First-principles data

Compound	Symmetry	Case	Method	Remark	Result	experiment
Ga2InSc2N5	R3m, No. 160	-	DFT (r2SCAN)	-	mean electron effective mass 0.48 m_e	-
Co7Fe	Fmmm, No. 69	biaxially strained by -3% in the (010) plane, cell otherwise fixed	DFT (PBE)	-	mean distance to the nearest neighbour 2.406 Å; shortest distance from Fe to its first shell of neighbours 2.422 Å; longest distance from Fe to its first shell of neighbours 2.466 Å	-
YLaTe6	-	2D slab, strained +3% along both in-plane axes	DFT (PBE)	-	calculated band gap 0.00 eV	-
CaNa4CS	P-6m2, No. 187	+4.5% [11-20]/[0001] shear strain	PBEsol+D3	doubtful	density of states within about 0.2 eV of the Fermi level 0.123 states/eV per atom	-
pyrochlore Ti2La2O7	Fd-3m, No. 227	-	DFT (PBEsol)	-	density 5.766 g/cm³; mean distance to the nearest neighbour 2.057 Å; lattice constant a 10.38 Å; mean distance from the Ti site to its 6 nearest neighbours 1.986 Å	Ti2La2O7 (P21): density = 5.6 g/cm³
24R-SiC	R3m	at 16 GPa	GFN1-xTB (tight binding)	-	volume 10.5 Å³/atom	SiC (24-layer polytype, R3m) at ambient pressure: volume = 10.37 Å³/atom (diffraction)
HgCdSeTe	P3m1, No. 156	ε_[0001] = -1%, uniaxial	PBE+D3(BJ)	-	energy relative to the unstrained cell 0.450 meV/atom; uniaxial stress, positive in tension -0.450 GPa	-
BaSiF6	P2/m, No. 10	-	DFT (r2SCAN)	-	formation energy -2.92 eV/atom	BaSiF6 (R-3m): formation enthalpy = -2894 kJ/mol (298 K)